Calculated properties

formula	space group	method	elastic stiffness constant C33 [GPa]	elastic stiffness constant C44 [GPa]	elastic stiffness constant C66 [GPa]	expt.
MgO	Fm-3m	rev-vdW-DF2	287	146	146	C44 155 GPa (cubic, single crystal, 298 K)
chalcopyrite CGSe	-	HSE06 hybrid DFT	92.7	42.6	42.4	-
AlB2-type tantalum diboride	P6/mmm, hexagonal	BLYP	348	166	207	-
D03 Fe3Ga	Fm-3m	rev-vdW-DF2	204	139	139	-
half-Heusler hafnium nickel stannide	-	AM05	267	79.4	79.4	-
zinc-blende AlP	F-43m	r2SCAN0	144	69.4	69.4	-
LiYF4 (lithium yttrium tetrafluoride)	I41/a, tetragonal	r2SCANh	174	41.8	24.1	C33 156 GPa (ultrasonic), C44 40.6 GPa (ultrasonic), C66 17.7 GPa (ultrasonic)
Bi2Ga4O9	Pbam, orthorhombic	B3LYP	210	64.6	73.9	-
crednerite CuMnO2	-	HSE06 hybrid DFT	384	28.1	48.5	-
EuF2 (europous fluoride)	Fm-3m, cubic	optB86b-vdW	116	29.0	29.0	C44 29.91 GPa (single crystal)
TmPO4 (thulium(III) phosphate)	I41/amd, tetragonal	rVV10	367	79.8	21.2	C44 67 GPa (zircon, earlier measurement), C66 16 GPa (zircon, earlier measurement)
LaRu4Sb12	Im-3, cubic	PBE0	225	42.5	42.5	-
NaO6Si2V	C2/c, monoclinic	vdW-DF2	260	62.3	88.2	-
TlCl	Pm-3m	SCAN	46.2	9.8	9.8	C44 7.69 GPa (cubic, single crystal, 298 K)
zinc-blende cadmium(II) selenide	F-43m, cubic	vdW-DF3-opt2	59.4	20.9	20.9	-
NaCl-type caesium fluoride	-	SCAN	54.7	7.4	7.4	C44 7.03 GPa (NaCl structure, single crystal, 298 K, adiabatic, ultrasonic)
CrNaO6Si2	C2/c, monoclinic	B3LYP	300	76.2	98.0	-
LuNi2B2C (lutetium nickel borocarbide)	I4/mmm, tetragonal	HSE06 hybrid DFT	283	65.1	135	C33 306.8 GPa (77 K, ultrasonic phase method), C44 59.7 GPa (77 K, ultrasonic phase method), C66 157.1 GPa (77 K, ultrasonic phase method)
Cu6Sn5	C2/c, monoclinic	rev-vdW-DF2	129	30.1	35.7	-
gupeiite (triiron silicide)	-	vdW-DF2	241	114	114	C44 135 GPa (single crystal, 293 K, ultrasonic)
Y3Ga5O12 (YGG)	Ia-3d, cubic	HSE06+D3	301	97.2	97.2	C44 95.5 GPa (garnet, single crystal, 300 K)
γ′-trinickel aluminide	Pm-3m, cubic	DFT-LDA	286	152	152	C44 125 GPa (quoted from Yoo)
rock-salt yttrium monoantimonide	Fm-3m, cubic	DFT (PBE)	146	23.5	23.5	-
NdB6	Pm-3m	optB88-vdW	461	67.0	67.0	C44 59 GPa (single crystal, 200 K, ultrasonic)
Ni3V2O8 (nickel orthovanadate)	Cmce, orthorhombic	HSEsol	256	68.0	74.4	-
CrO2Pd delafossite	-	BEEF-vdW	432	44.2	68.1	-
Be2C	Fm-3m	SCAN	612	217	217	-
hauerite (manganese disulphide)	Pa-3, cubic	rVV10	321	74.6	74.6	-
rutile nickelous fluoride	P42/mnm, tetragonal	vdW-DF2	190	37.7	83.7	C33 220.8 GPa (300 K, ultrasonic pulse superposition), C44 46.5 GPa (300 K, ultrasonic pulse superposition), C66 99.4 GPa (300 K, ultrasonic pulse superposition)
YB6	Pm-3m	HSEsol	496	33.9	33.9	-
zinc gallium oxide spinel	-	HSE06+D3	281	122	122	-
fluorite thorium(IV) oxide	-	r2SCANh	381	78.3	78.3	C44 79 GPa (fluorite, single crystal, 298 K)